{"formula": "CsK2Cl3", "sg": "Immm", "xc": "PBEsol", "bulk modulus [GPa]": 16}
{"formula": "orthorhombic Ge3 Hf1 Pd3 Sc2", "sg": "Amm2", "xc": "r2SCAN+SOC", "density of states within about 0.4 eV of the Fermi level [states/eV per atom]": 0.509}
{"formula": "monoclinic Ge1 Si3 Ti1 Zr1(100) surface", "sg": "C2", "case": "slab thickness = 4.3 Å", "xc": "r2SCAN", "density of states within about 0.2 eV of the Fermi level [states/eV per atom]": 0.402}
{"formula": "Nb3Rh", "sg": "Fm-3m", "xc": "r2SCAN", "volume [Å³ per atom]": 17, "expt.": "Nb3Rh (Pm-3n): volume = 16.73 Å³/atom (diffraction)"}
{"formula": "trigonal Bi1 Co2 F9", "sg": "P321", "case": "Cl on the F site (next to 1 Co), 1 of 27 replaced", "xc": "r2SCAN", "remark": "not the ground state; doubtful: the cells may differ in a second way, such as a distortion that only some of them made, so their differences needn't come from the stated change", "lattice constant c [Å]": 7.362, "change in volume per atom [%]": 3.088}
{"formula": "tetragonal Mo1 Ta4 W5(110) surface", "sg": "P4/mmm", "case": "slab thickness = 4.5 Å", "xc": "r2SCAN", "surface energy [J/m²]": 3.2}
{"formula": "tetragonal Ag1 Ga6 Sn1", "sg": "P4/mmm", "case": "neutral Ga vacancy defect (next to 2 Ag, 8 Ga and 2 Sn), supercell size: 32 atoms", "xc": "r2SCAN", "mean outward shift of the defect site's first shell of neighbours [Å]": -0.058, "largest shift of a host atom [Å]": 0.631}
{"formula": "Ta9Nb2", "sg": "C2/m", "case": "(110) surface, 8.9 Å film", "xc": "v2-sregTM", "calculated band gap [eV]": 0.0}
{"formula": "rhombohedral Eu1 O2 Rb1", "sg": "R-3m", "case": "neutral Eu vacancy defect, supercell size: 28 atoms", "xc": "PBEsol", "density of states within about 0.4 eV of the Fermi level [states/eV per atom]": 0.893, "spin polarisation near the Fermi level [%]": 99.93, "net spin moment of the cell [μB]": 33, "largest spin moment on one atom [μB]": 5.902}
{"formula": "monoclinic Ga2 Ge2 O7", "sg": "P21/c", "xc": "HSE06", "calculated smallest direct gap [eV]": 4.556}
{"formula": "orthorhombic O2 Pd1 Ra1", "sg": "Cmcm", "xc": "DD-r2SCANH", "calculated widest gap near the Fermi level [eV]": 3.111, "calculated gap between filled and empty levels [eV]": 3.111}
{"formula": "monoclinic Co1 Rh2 Se6(110) surface", "sg": "C2/m", "case": "slab thickness = 7.2 Å", "xc": "HSE06", "density of states within about 0.2 eV of the Fermi level [states/eV per atom]": 0.273}
{"formula": "Sc4PdIn3", "sg": "P4/mmm", "case": "(110) surface, 9.3 Å film", "xc": "r2SCAN", "mean distance to the nearest neighbour [Å]": 2.959, "distance between the film's outermost nuclei [Å]": 7.091, "shortest distance between two atoms [Å]": 2.623}
{"formula": "hexagonal Zn3 Zr1(0001) surface", "sg": "P63/mmc", "case": "slab thickness = 4.3 Å", "xc": "r2SCAN+SOC", "surface energy [J/m²]": 1.4}
{"formula": "tetragonal S1 Se4 Sr5", "sg": "I4/mmm", "case": "neutral Se vacancy defect (site 2 of 2), 30-atom simulation cell, with respect to the elemental phases", "xc": "MACE-MPA-0+D3(BJ) (machine-learned potential)", "defect formation energy [eV]": 5.0}
{"formula": "trigonal C1 Ge14 Sn1", "sg": "P3m1", "case": "neutral Sn vacancy defect, supercell size: 64 atoms", "xc": "r2SCAN", "density of states within about 0.4 eV of the Fermi level [states/eV per atom]": 0.157}